{"formula": "tetragonal LaScPt₂Zn", "sg": "I4̄m2, No. 119", "case": "biaxial ε_∥ = +3%, (001) plane", "xc": "HSEsol", "mean atomic volume [Å3/atom]": 20.9}
{"formula": "trigonal Pt₃Hg₂", "sg": "P3̄m1, No. 164", "xc": "r²SCAN", "minimum optical phonon frequency ω_min at the Γ point (imaginary modes negative) [cm^-1]": 31.44}
{"formula": "orthorhombic CH₃Cl", "sg": "Cmc2₁, No. 36", "case": "P = 6 GPa", "xc": "GLLB-SC", "calculated smallest direct gap [eV]": 8.862}
{"formula": "HfMoN2", "sg": "P-6", "xc": "PET-OMAD-S (machine-learned potential)", "formation energy per atom [eV atom⁻¹]": -1.18}
{"formula": "L12 PtNi3", "sg": "Pm-3m", "case": "-1% biaxial strain in the (110) plane", "xc": "r²SCAN", "minimum optical phonon frequency ω_min at the Γ point (imaginary modes negative) [cm^-1]": 153.4}
{"formula": "B2 TiCo", "sg": "Pm3̄m, No. 221", "case": "biaxial ε_∥ = +1%, (110) plane", "xc": "MEAM (force field)", "mean atomic volume [Å3/atom]": 12.6}
{"formula": "tetragonal Cs₂SrSnTe₄", "sg": "I4̄2m, No. 121", "case": "same cell size and shape as Rb₂SrSnTe₄", "xc": "HSE06", "average nearest-neighbour interatomic distance [Å]": 3.060, "average Cs-site bond length (14 nearest neighbors) [Å]": 4.066}
{"formula": "monoclinic MgHgZnCdTe₄", "sg": "Cm, No. 8", "case": "biaxial ε_∥ = -3%, (010) plane", "xc": "GAM", "minimum optical phonon frequency ω_min at the Γ point (imaginary modes negative) [cm^-1]": 23.09}
{"formula": "SbPO4", "sg": "Cmcm", "xc": "GGA-PBEsol", "mean atomic volume [Å3/atom]": 13.6}
{"formula": "high-pressure delta-vanadium pentoxide", "xc": "HSE06", "mean atomic volume [Å3/atom]": 10.2, "experiment": "V2O5 (Pmmn): volume 12.91 Å³/atom (diffraction)"}
{"formula": "HfPtO4", "sg": "I41md", "xc": "GGA-PBEsol", "CBM effective mass [m_e]": 0.99}
{"formula": "tetragonal ZnSc₂InN", "sg": "P4/mmm, No. 123", "xc": "r²SCAN", "minimum optical phonon frequency ω_min at the Γ point (imaginary modes negative) [cm^-1]": 39.16, "basal-plane ρ_e-ph at 300 K [μΩ-cm]": 50.71, "ρ_ph(300 K) along c [μΩ-cm]": 70.52, "dimensionless electron–phonon coupling λ_el-ph": 0.373, "mean free path of electrons at 300 K [nm]": 5.988}
{"formula": "orthorhombic Sr₅Se₄Te", "sg": "Immm, No. 71", "xc": "r²SCAN", "formation energy per atom [eV atom⁻¹]": -2.30}
{"formula": "orthorhombic ZnCdAt₄", "sg": "P222₁, No. 17", "case": "strained +3.6% in shear between [010] and [001]", "xc": "r²SCAN", "strain energy per atom [meV per atom]": 1.590, "shearing stress (τ) [GPa]": 0.319}
{"formula": "cubic ruthenium aluminide", "sg": "P2₁3, No. 198", "xc": "PBEsol+DMFT", "maximum PM-phase persistent d-shell moment [μB]": 0.166, "largest instantaneous d-shell magnetic moment [μB]": 1.450, "mass enhancement factor": 1.238}
{"formula": "hexagonal Ti₄AlSiN₂", "sg": "P6̄m2, No. 187", "xc": "r2SCAN+rVV10", "remark": "doubtful: it includes the strain energy of another functional's geometry", "formation energy per atom [eV atom⁻¹]": -1.36}
{"formula": "tetragonal HfNi₂Si₂", "sg": "I4/mmm, No. 139", "xc": "PET-OMAD-S (machine-learned potential)", "C44 [GPa]": 90.65, "polycrystalline Poisson's ratio ν (Hill average)": 0.327, "longitudinal wave velocity of the polycrystalline aggregate [km s⁻¹]": 5.503, "polycrystalline transverse sound velocity [km s⁻¹]": 2.790, "Debye temperature Θ_D from the average sound velocity [K]": 393.4}
{"formula": "Ta2Sn2S7Se", "sg": "P3m1", "case": "-0.75% uniaxial strain along [11-20]", "xc": "r2SCAN+D3(BJ)", "mean atomic volume [Å3/atom]": 21.4}
{"formula": "Cu2HgGeSe3Te", "sg": "Cm", "xc": "r²SCAN", "N(E) within ~0.4 eV of E_F [states/eV per atom]": 0.117, "highest zone-center phonon frequency of the computed cell [cm^-1]": 253.8}
{"formula": "orthorhombic TiTaB₂", "sg": "Amm2, No. 38", "xc": "GGA-PBEsol", "polycrystalline Poisson's ratio ν (Hill average)": 0.182, "longitudinal wave velocity of the polycrystalline aggregate [km s⁻¹]": 7.473, "polycrystalline transverse sound velocity [km s⁻¹]": 4.660, "Debye temperature Θ_D from the average sound velocity [K]": 693.5}
{"formula": "SiCN2", "sg": "Pmn21", "xc": "r2SCAN+D3(BJ)", "mean high-frequency relative permittivity": 5.123, "polarization-averaged long-wavelength refractive index": 2.263}
{"formula": "monoclinic Ni₂PtAu₉", "sg": "C2/m, No. 12", "xc": "EAM (force field)", "bulk elastic modulus [GPa]": 167}
{"formula": "BeInAlTeSe3", "sg": "P1", "xc": "r2SCAN+D3(BJ)-ATM", "calculated band gap [eV]": 1.75}
{"formula": "trigonal BaIrRhO₆", "sg": "P312, No. 149", "xc": "SevenNet-0 (machine-learned potential)", "remark": "without LO-TO splitting", "highest optical phonon frequency at Γ [cm^-1]": 592}
{"formula": "tetragonal FePt₄Ni₄", "sg": "I4/mmm, No. 139", "xc": "GGA-PBEsol", "formation energy per atom [eV atom⁻¹]": -0.13}
{"formula": "KRuO3", "sg": "P21/m", "xc": "MACE-MPA-0 (machine-learned potential)", "minimum optical phonon frequency ω_min at the Γ point (imaginary modes negative) [cm^-1]": 62.05}
{"formula": "Cu2ZnSiS2Te2", "sg": "C2", "xc": "r2SCAN+D4+SOC", "mean atomic volume [Å3/atom]": 21.6}
{"formula": "monoclinic Ta₃W₂Mo", "sg": "P2/m, No. 10", "xc": "HSE06", "calculated band gap [eV]": 0.00}
{"formula": "trigonal RbZnInBr₆", "sg": "P312, No. 149", "xc": "HSE06", "bulk elastic modulus [GPa]": 15}
{"formula": "cubic perovskite CsYbCl₃", "sg": "Pm3̄m, No. 221", "case": "+1.6% uniaxial deformation along [110]", "xc": "GGA-PBEsol", "remark": "doubtful", "mean high-frequency relative permittivity": 2.905, "polarization-averaged long-wavelength refractive index": 1.704}
{"formula": "Cu3Au-type HfIr₃", "case": "P = 2 GPa", "xc": "PET-OMAD-S (machine-learned potential)", "mean atomic volume [Å3/atom]": 15.0, "experiment": "HfIr3 (Pm-3m) at ambient pressure: volume 15.23 Å³/atom (diffraction)"}
{"formula": "GdTaSbO", "sg": "P4/nmm", "xc": "HSE06", "formation energy per atom [eV atom⁻¹]": -1.71}